Computed values

Q: What does PBEsol give for CuFeCoSnGe (Pmma)?
A: The cell volume per atom is 13.8 Å³ per atom.

Q: What does HSE06+D3 give for LaBiO2IBr (Imm2)?
A: The cell volume per atom is 24.5 Å³ per atom.

Q: What does HSE06 give for antifluorite potassium monoxide (Fm-3m)?
A: The cell volume per atom is 21.8 Å³ per atom.
Experimentally, it has a volume of 22.22 Å³/atom (diffraction).

Q: What does PBEsol give for YPdAs (P63mc)?
A: The cell volume per atom is 19.3 Å³ per atom.

Q: What does SevenNet-l3i5 (machine-learned potential) give for NbRuCu (I4mm)?
A: The cell volume per atom is 14.7 Å³ per atom.

Q: What does r2SCAN+rVV10 give for TaTi5Fe2 (P-4m2)?
A: The cell volume per atom is 14.8 Å³ per atom.

Q: What does PBEsol+D3 give for GeSeTe (I212121) (remark: doubtful: it relaxed to a cell whose proportions differ from the given one's by over 8%)?
A: The cell volume per atom is 29.0 Å³ per atom.

Q: What does MACE-MPA-0 (machine-learned potential) give for Rh7Ni2 (P-31m)?
A: The cell volume per atom is 13.6 Å³ per atom.

Task: estimate the PET-OMAD-S (machine-learned potential) result for InAl3P3Sb (Cm).
Answer: cell volume per atom 23.6 Å³ per atom

Q: What does r2SCAN give for Hf6CoPd2 (Amm2)?
A: The cell volume per atom is 19.1 Å³ per atom.

Q: What does HSEsol give for Nb2WSi6 (C222)?
A: The cell volume per atom is 13.8 Å³ per atom.

Task: estimate the PBEsol result for VMo3Ge8 (Immm).
Answer: cell volume per atom 14.7 Å³ per atom

Q: What does PBEsol give for Y3Au2Ag3 (P-62m)?
A: The cell volume per atom is 21.9 Å³ per atom.

Task: estimate the r2SCAN result for Cs2K2Ta3BiO12 (Fmmm).
Answer: cell volume per atom 13.8 Å³ per atom

Task: estimate the vdW-DF3-opt2 result for MgCd3Ga5 (Fmm2).
Answer: cell volume per atom 19.8 Å³ per atom

Q: What does PET-OMat-S (machine-learned potential) give for Zr2CrN3 (Immm)?
A: The cell volume per atom is 11.2 Å³ per atom.

Q: What does PBEsol give for Co2PtSi2 (P4/mbm)?
A: The cell volume per atom is 11.6 Å³ per atom.

Q: What does rev-vdW-DF2 give for 4H-PbI2 (P63mc)?
A: The cell volume per atom is 42.5 Å³ per atom.
In the lab, it shows a volume of 41.84 Å³/atom (diffraction).

Task: estimate the MACE-MPA-0 (machine-learned potential) result for Fe3Co6Ni2Pd4 (Cm).
Answer: cell volume per atom 12.6 Å³ per atom

Q: What does r2SCAN+rVV10 give for Zr2NiGeSi (C2/m)?
A: The cell volume per atom is 16.3 Å³ per atom.

Task: estimate the SevenNet-0 (machine-learned potential) result for Y2HfIrSi2 (P-4m2).
Answer: cell volume per atom 20.3 Å³ per atom

Task: estimate the LDA result for NbMoS4 (Cm).
Answer: cell volume per atom 17.3 Å³ per atom

Task: estimate the r2SCAN+SOC result for zinc(II) selenide (Cmc21).
Answer: cell volume per atom 22.8 Å³ per atom
As measured, ZnSe (F-43m) has a volume of 22.55 Å³/atom (diffraction).

Q: What does PBEsol give for TlCdBr3 (Pnma)?
A: The cell volume per atom is 29.1 Å³ per atom.
In the lab, it shows a volume of 29.86 Å³/atom (diffraction).

Task: estimate the MACE-MPA-0 (machine-learned potential) result for Ag2Cu3Al8 (Cmmm).
Answer: cell volume per atom 16.7 Å³ per atom

Task: estimate the GFN1-xTB (tight binding) result for Bi4STeSe4 (Cm).
Answer: cell volume per atom 26.0 Å³ per atom

Task: estimate the r2SCAN result for Sc8As3PSb4 (I4/mmm).
Answer: cell volume per atom 22.8 Å³ per atom

Q: What does r2SCAN give for CoPt3Ni3 (Imm2)?
A: The cell volume per atom is 12.9 Å³ per atom.

Q: What does SOGGA11 give for Hf2Zr2Zn2In5 (Pm)?
A: The cell volume per atom is 21.9 Å³ per atom.

Q: What does PBEsol give for Sc8CdAg3 (C2/m)?
A: The cell volume per atom is 21.4 Å³ per atom.

Q: What does r2SCAN give for Pt7Cu5 (C2/m)?
A: The cell volume per atom is 13.9 Å³ per atom.

Q: What does PBEsol give for GeSiC (I41md)?
A: The cell volume per atom is 13.9 Å³ per atom.